Computed values

| Formula | Space group | Method | V/N [Å^3/atom] | experiment |
|---|---|---|---|---|
| gallium(II) sulfide | #160 | PBE+D3(BJ) | 22 | GaS (P63/mmc): volume = 21.57 Å³/atom (diffraction) |